First-principles data

MACE-MPA-0 (machine-learned potential) gives the yttrium gold silicide YAuSi (P6$_{3}$mc) (remark: without LO-TO splitting) a highest zone-center phonon of 274 cm-1.
PET-OMat-S+D3(BJ) (machine-learned potential) gives the aluminum vanadium oxide AlVO$_{4}$ (F-43m) (remark: without LO-TO splitting) a highest zone-center phonon of 1020 cm-1.
MACE-MPA-0+D3(BJ) (machine-learned potential) predicts that Lu2YBiO6 (R3) (remark: without LO-TO splitting) has a highest zone-center phonon of 606 cm-1.
HSE06 predicts that W2VMo (Fm-3m) (remark: without LO-TO splitting) has a highest zone-center phonon of 304 cm-1.
r²SCAN gives KCo2P2 (I4/mmm) (remark: without LO-TO splitting) a highest zone-center phonon of 400 cm-1.
r²SCAN gives the cobalt iridium germanide CoIrGe$_{2}$ (Pmn2$_{1}$) (uniaxial ε_[010] = +2%, ε$_{⊥}$ = 0) (remark: without LO-TO splitting) a highest zone-center phonon of 276 cm-1.
vdW-DF2 predicts that FeSi-type CoSi (remark: without LO-TO splitting) has a highest zone-center phonon of 390 cm-1. When it is measured, the highest zone-centre phonon is 420 cm⁻¹ (single crystal, infrared reflectivity).
BEEF-vdW predicts that MgGa$_{2}$GeN$_{4}$ (I-42m) (-0.5% [001] uniaxial strain) (remark: without LO-TO splitting) has a highest zone-center phonon of 677 cm-1.